ordered PbSe₀.₅Te₀.₅ [P4/nmm, No. 129], +1.6% biaxial strain in the (001) plane / r²SCAN / calculated band gap Eg: 0.79 eV [experimental value: unstrained PbSe0.5Te0.5 (alloy, Fm-3m): band gap 0.3 eV (300 K, optical gap)]
AlAgGeO₄ [I4̄, No. 82] / HISS / calculated band gap Eg: 4.40 eV
KRbS [Pnma, No. 62] / HSE12s / calculated band gap Eg: 3.28 eV
MgC₂ (magnesium acetylide) [C2/m, No. 12] / HSE06 / calculated band gap Eg: 3.64 eV
ordered BaYAgSe₀.₅S₂.₅ [Cm, No. 8], on the lattice of Ba2La2Ag2SeS5 / DD-RSH-CAM / calculated band gap Eg: 2.69 eV
ZnMnSe₂ [P4̄m2, No. 115] / HSE06 / calculated band gap Eg: 2.61 eV
Nb₂Ta [Cmcm, No. 63] / r²SCAN+SOC / calculated band gap Eg: 0.00 eV
Co₅Nb [Cmmm, No. 65] / HISS / calculated band gap Eg: 0.00 eV